DFT results

Compound, Space group, Case, experiment, Theory, Remark, Highest phonon wavenumber at q = 0 (without LO–TO splitting) [1/cm]
Mg2Cd2CaZnS6, Cm, -, -, DFT-PBEsol, without LO-TO splitting, 364
trigonal MgZnSSe, P3m1, -, -, DFT-r2SCAN, without LO-TO splitting, 350
monoclinic Ta₂TiVC₄, P2/m, -, -, MACE-MPA-0 (machine-learned potential), without LO-TO splitting, 725
cubic TiO₂, Fm3̄m, keeping the ZrO₂ lattice, "unstrained TiO2 (rutile, P42/mnm): highest zone-centre phonon 24.78 THz (B2g mode, Raman scattering)", PET-MAD-S 1.6 (machine-learned potential), without LO-TO splitting, 452
orthorhombic ordered Ge₀.₁₂₅Si₀.₈₇₅, Pmm2, at a pressure of 3 GPa, -, GFN1-xTB (tight binding), without LO-TO splitting, 468
PbGe2SiSe5, Cm, -, -, MACE-MPA-0 (machine-learned potential), without LO-TO splitting, 267
Sr2NCl, R-3m, -2% biaxial strain in the (0001) plane, -, CHGNet 0.3.0+D3(BJ) (machine-learned potential), without LO-TO splitting, 325
GeSe, -, "sheet, -3% biaxial strain in its plane", -, DFT-PBE, without LO-TO splitting, 217
Al2AsBi, P-4m2, -, -, DFT-r2SCAN, without LO-TO splitting, 350
CdZnSi4O10, Amm2, -, -, MACE-MPA-0 (machine-learned potential), without LO-TO splitting, 910
NiAg, R-3m, +0.5% uniaxial strain along [0001], -, DFT-PBEsol, without LO-TO splitting, 245
rhombohedral ordered In₀.₅Ga₀.₅S, R3m, under biaxial strain of -2% in the (0001) plane, -, MACE-MPA-0+D3(BJ) (machine-learned potential), without LO-TO splitting, 336
tetragonal La₂ScAlO₆, P4/mmm, -, -, MACE-MPA-0 (machine-learned potential), without LO-TO splitting, 711
cubic Laves phase YAl₂, -, under biaxial strain of -0.5% in the (001) plane, -, DFT-PBE, without LO-TO splitting, 388
B1 RbCl, -, -, "RbCl (Fm-3m): highest zone-centre phonon 118 cm⁻¹ (film, far-infrared transmission)", DFT-r2SCAN, without LO-TO splitting, 120
rhombohedral ordered In₀.₅Ga₀.₅Se, R3m, -, -, MACE-MPA-0+D3(BJ) (machine-learned potential), without LO-TO splitting, 258
SiGe, Pmna, -, "Si0.5Ge0.5 (diamond-type random alloy, Fd-3m): highest zone-centre phonon 490 cm⁻¹ (film, 300 K, Raman scattering)", PET-MAD-S 1.6 (machine-learned potential), without LO-TO splitting, 486
rhombohedral ordered In₀.₂Ga₀.₈N, R3m, -, -, DFT-PBE, without LO-TO splitting, 690
L12 Au₃Cu, -, uniaxially strained by +2% along [001], -, PET-OMAD-S (machine-learned potential), without LO-TO splitting, 164
Cu2HgCl4, I-42m, -, -, DFT-PBEsol, without LO-TO splitting, 249
CaF2-type NiSi₂, -, "-3% uniaxial deformation along [001], cell otherwise fixed", -, PET-OMAD-S (machine-learned potential), without LO-TO splitting, 360
hexagonal MoZrN₂, P6₃/mmc, -, -, MACE-MPA-0 (machine-learned potential), without LO-TO splitting, 511
tetragonal TaRuCoAl, P4mm, -, -, MACE-MPA-0 (machine-learned potential), without LO-TO splitting, 338
cubic Ti₄C₃N, Pm3̄m, -, -, PET-OMAD-S (machine-learned potential), without LO-TO splitting, 611